PBEsol predicts that CoNi₃Cu₂Sn₂ in Pm, No. 6 (+2.4% biaxial strain in the (010) plane) has a calculated Eg of 0.00 eV. PBE predicts that Hf₂TiO₆ in P3̄m1, No. 164 has a calculated Eg of 1.95 eV. r2SCAN+rVV10 predicts that In3Ga3WO12 in R3 (+1% biaxial strain in the (0001) plane) has a strain energy Es of 1.173 meV per atom and a direction-averaged in-plane stress σip (positive for tension) of 2.028 GPa. PBEsol predicts that Mg₂ZrTiO₆ in P4/mmm, No. 123 has a c33 of 346.9 GPa and a c44 of 54.17 GPa. PBE predicts that hexagonal BaCl₂ (-3% uniaxial strain along [0001]) has a strain energy Es of 3.462 meV per atom and a uniaxial stress (tension positive) of -1.111 GPa. PBE predicts that Cd₂SnGeO₆ in R3, No. 146 has an enthalpy of formation of -1.29 eV/atom. r²SCAN gives TaNbMo₄P₆ in Cm, No. 8 a cell length a of 11.31 Å, a unit-cell edge length b of 6.448 Å, a lattice parameter c of 5.661 Å, a density of 7.835 g/cm³, an average nearest-neighbor distance of 2.467 Å and a lattice parameter β (conventional cell) of 120.0 degrees. EAM (force field) predicts that Fe₂Co₂PtNi₇ in Pmm2, No. 25 has a lowest optical-branch frequency at the BZ center (negative for an imaginary mode) of 90.42 1/cm. SCAN predicts that SbB2N3 in R-3c (remark: doubtful: it includes the strain energy of another functional's geometry) has an enthalpy of formation of -0.22 eV/atom. LDA gives ordered In₀.₇₅Al₀.₂₅As in P3m1, No. 156 a mean atomic volume of 26.2 Å^3/atom. mBJ predicts that 39R-SiC (+4.5% biaxial strain in the (0001) plane) has a harmonic average of the effective mass of holes over crystal directions of 0.528 m0. Measurements on unstrained SiC (alpha, wurtzite, P63mc) find a hole mass of 1 m_e (300 K). PBE gives Pb₂ZrTiO₆ in P4mm, No. 99 a lowest optical-branch frequency at the BZ center (negative for an imaginary mode) of 46.06 1/cm, a relative permittivity εr (electronic contribution, averaged over directions) of 6.168, a static refractive index n(0) averaged over directions of 2.484 and a linear birefringence (e-ray index minus o-ray index) of -0.081. Experiment gives PbZr0.5Ti0.5O3 (alloy, P4mm) a refractive index of 2.54 (film, ellipsometry at 633 nm). Experiment gives PbZr0.5Ti0.5O3 (perovskite, P4mm) an electronic permittivity of 5.64 (film, spectroscopic ellipsometry). SCAN gives Rb2ZrF6 in P-3m1 a me* of 3.52 m0. SevenNet-0+D3(BJ) (machine-learned potential) predicts that β-Si₃N₄ (+1% biaxial strain in the (10-10) plane) has a mean atomic volume of 10.6 Å^3/atom. Experimentally, unstrained Si3N4 (P63/m) has a volume of 10.42 Å³/atom (diffraction). GFN1-xTB (tight binding) predicts that ordered W₀.₂₅Mo₀.₇₅Se₂ in P6̄m2, No. 187 (+1% biaxial strain in the (0001) plane) (remark: doubtful: it relaxed to a cell whose proportions differ from the given one's by over 8%) has a mean atomic volume of 20.1 Å^3/atom. PBEsol predicts that TiO₂ in Pnma, No. 62 (+1.5% biaxial strain in the (010) plane) has a cell length a of 6.003 Å, a unit-cell edge length b of 3.674 Å, a lattice parameter c of 9.165 Å, a density of 2.624 g/cm³, an average nearest-neighbor distance of 1.830 Å and a shortest O nearest-neighbour distance of 1.783 Å. In experiments on unstrained TiO2 (rutile, P42/mnm), the density is 4.24 g/cm³. PET-OMat-S+D3(BJ) (machine-learned potential) predicts that Sb2S3 in R-3m (-2.4% biaxial strain in the (0001) plane) has a lowest optical-branch frequency at the BZ center (negative for an imaginary mode) of 52.07 1/cm. r²SCAN predicts that Sn₂Si₄C₅Ge in Pm, No. 6 (-2.4% uniaxial strain along [100]) has a distance from tin to the furthest atom in its first coordination sphere of 2.444 Å and an average transverse strain of 0.715 %. LDA gives NaSn₃ in Pm3̄m, No. 221 (+1.2% uniaxial strain along [001]) a mean atomic volume of 25.0 Å^3/atom. PBE0@PBE predicts that LaLuAl₂O₆ in P3̄m1, No. 164 (at 9 GPa) has a calculated Eg of 6.36 eV. r²SCAN gives HfTa₂MoC₄ in R3m, No. 160 (-3% uniaxial strain along [1-100]) a cell length a of 3.101 Å, a lattice parameter c of 31.27 Å, a density of 12.86 g/cm³, an average nearest-neighbor distance of 2.197 Å, a shortest Hf nearest-neighbour distance of 2.242 Å and a distance from hafnium to the furthest atom in its first coordination sphere of 2.285 Å. SevenNet-l3i5 (machine-learned potential) gives ZrCo₃B₂ in P6/mmm, No. 191 a mean atomic volume of 10.4 Å^3/atom. Experiment gives it a volume of 10.39 Å³/atom (diffraction). PBEsol predicts that InGa₃P₃As in Cm, No. 8 (-1% biaxial strain in the (001) plane) has a cell length a of 12.97 Å, a unit-cell edge length b of 3.916 Å, a lattice parameter c of 6.920 Å, a density of 4.710 g/cm³, an average nearest-neighbor distance of 2.373 Å and a shortest Ga nearest-neighbour distance of 2.333 Å. LDA predicts that Ge₂SiN₄ in Pm, No. 6 (+2% uniaxial strain along [010], other dimensions held) (remark: doubtful) has a harmonic average of the effective mass of holes over crystal directions of 1.229 m0 and a strain energy Es of 6.326 meV per atom.